{"compound": "γ-MoC", "space_group": "P-6m2", "system": "(11-20) surface, 8.7 Å film", "method": "WC", "DOS near EF (about ±0.2 eV) [states/eV per atom]": 0.452}
{"compound": "MoB", "space_group": "I41/amd", "system": "(110) surface, 5.5 Å film", "method": "DFT-PBEsol", "work function φ [eV]": 4.69}
{"compound": "Mo2SSe3", "space_group": "P3m1", "system": "Fe substituting for Mo (next to 6 Se), substitution level 1/8", "method": "PBE+D3(BJ)", "remark": "doubtful", "net spin magnetization integrated over the cell [Bohr magnetons]": 2.001}
{"compound": "C2HfTi", "space_group": "C2/m", "system": "Nb substituting for Ti, doped with 25% niobium", "method": "LAK", "DOS near EF (about ±0.4 eV) [states/eV per atom]": 0.157}
{"compound": "zinc-blende GaP", "space_group": "F-43m", "system": "(110) surface, 15.6 Å film", "method": "MS2", "remark": "doubtful: it includes the strain energy of another functional's geometry", "surface energy σ [J/m²]": 0.88, "expt.": "surface energy 1.9 J/m² (zinc-blende, (110) face)"}
{"compound": "Pt", "space_group": "Fm-3m", "system": "(001) surface, 4.0 Å film", "method": "DFT (r2SCAN)", "remark": "doubtful: it includes the strain energy of another functional's geometry", "surface energy σ [J/m²]": 2.10, "expt.": "Pt (Fm-3m): mean surface energy 2.28 J/m² (solid at melting point)"}
{"compound": "AlCN3Nb3", "space_group": "Pmm2", "method": "LAK", "DOS near EF (about ±0.4 eV) [states/eV per atom]": 0.318}
{"compound": "MgO4Zn3", "space_group": "R-3m", "method": "HSE03", "theoretical energy gap [eV]": 2.93, "expt.": "Mg0.25Zn0.75O (alloy, wurtzite, P63mc): band gap 3.8 eV (film, 300 K, optical absorption)"}
{"compound": "NTaV", "space_group": "P4/nmm", "method": "DFT-PBE", "compression modulus [GPa]": 278}
{"compound": "tetradymite-type Sb2SeTe2", "space_group": "R-3m", "system": "sheet, 2 layers", "method": "DFT (LDA)", "theoretical minimum direct band gap [eV]": 0.418, "expt.": "bulk Sb2SeTe2 (R-3m): band gap 0.34 eV (296 K, optical transmission)"}
{"compound": "aurostibite (gold diantimonide)", "system": "neutral Sb vacancy, cell size N_atoms = 24", "method": "DFT-PBE", "DOS near EF (about ±0.4 eV) [states/eV per atom]": 0.474}
{"compound": "N2OScTa", "space_group": "Cmmm", "method": "revPBE", "theoretical energy gap [eV]": 1.52}
{"compound": "molybdenum diselenide", "system": "two-dimensional crystal", "method": "DFT-PBEsol", "conduction band minimum below the vacuum level [eV]": 3.79}
{"compound": "W3MoSe8", "space_group": "Pmm2", "system": "Br substituting for Se (site 1 of 4), 1 in 16", "method": "PBE+D3(BJ)", "theoretical largest eigenvalue gap in the neighborhood of the Fermi level [eV]": 0.643, "theoretical ε(lowest unoccupied) − ε(highest occupied) [eV]": 0.000}
{"compound": "RuNiSi2", "space_group": "P21", "method": "PET-OMat-S (machine-learned potential)", "formation energy [eV atom⁻¹]": -0.59}
{"compound": "Cs4Ga3BSe12", "space_group": "P1", "method": "DFT-PBE", "harmonic mean of the directional hole effective masses [m0]": 1.932, "alloy formation enthalpy from the P21/c parent compounds CsBSe3 and CsGaSe3 [meV per atom]": 3.287}
{"compound": "NbSi6Ta2", "space_group": "C222", "method": "PET-OMAD-S (machine-learned potential)", "mean atomic volume [Å³/atom]": 14.3}
{"compound": "Al2As2CsO7Rb", "space_group": "Imm2", "method": "DFT (LDA)", "remark": "doubtful: it includes the strain energy of another functional's geometry", "formation energy [eV atom⁻¹]": -2.28}
{"compound": "CdSnSb2", "space_group": "R3m", "system": "(11-20) surface, 9.3 Å film", "method": "DFT-PBEsol", "conduction band minimum below the vacuum level [eV]": 4.50}
{"compound": "Sn4SeS7", "space_group": "P3m1", "method": "PBE+D3", "compression modulus [GPa]": 33}
{"compound": "W4Se5Te3", "space_group": "P3m1", "system": "I substituting for Se (site 3 of 5), 20% I", "method": "hybrid DFT (HSE06)", "theoretical ε(lowest unoccupied) − ε(highest occupied) [eV]": 0.000}
{"compound": "antimony triselenide", "space_group": "Pnma", "system": "two-dimensional crystal, 2 layers thick", "method": "SCAN", "conduction band minimum below the vacuum level [eV]": 4.25, "expt.": "Sb2Se3 (Pnma): electron affinity 4.15 eV"}
{"compound": "GaS", "system": "sheet, under +1.2% of biaxial strain in its plane", "method": "HSE03", "conduction band minimum below the vacuum level [eV]": 3.81}
{"compound": "C3Ta2V", "space_group": "P-3m1", "system": "neutral antisite vanadium on the Ta sublattice, 24-atom cell, μi = μi(pure element)", "method": "DFT (r2SCAN)", "ΔEf [eV]": 0.26}
{"compound": "yttrium zirconate pyrochlore", "method": "PW91", "electron effective mass [m0]": 0.73}
{"compound": "Ge2SiSn", "space_group": "Pmn21", "system": "neutral Sn vacancy, 32-atom cell, μi = μi(pure element)", "method": "DFT-PBE", "remark": "doubtful: it includes the strain energy of another functional's geometry", "ΔEf [eV]": 1.89}
{"compound": "Ge3Si4Sn", "space_group": "P3m1", "system": "As substituting for Ge (site 1 of 3), substitution level 1/12", "method": "DFT (r2SCAN)", "DOS near EF (about ±0.4 eV) [states/eV per atom]": 0.157}
{"compound": "Ni5Pt3Si4", "space_group": "P3m1", "method": "DFT-PBEsol", "DOS near EF (about ±0.4 eV) [states/eV per atom]": 0.420}
{"compound": "germanium monotelluride", "system": "(11-20) slab, approximately 13 Å thick", "method": "SCAN", "ionization potential [eV]": 4.90}
{"compound": "BrClNa2", "space_group": "R-3m", "method": "DFT-PBEsol", "remark": "doubtful: it includes the strain energy of another functional's geometry", "formation energy [eV atom⁻¹]": -1.76}
{"compound": "AgCaGeY", "space_group": "C2/m", "method": "DFT-PBE", "mean atomic volume [Å³/atom]": 25.2}
{"compound": "thallium bismuth selenide(11-20) slab", "space_group": "R-3m", "system": "thickness t = 6.5 Å", "method": "HSE03", "remark": "doubtful: so small a gap may close between the k-points", "theoretical energy gap [eV]": 0.03}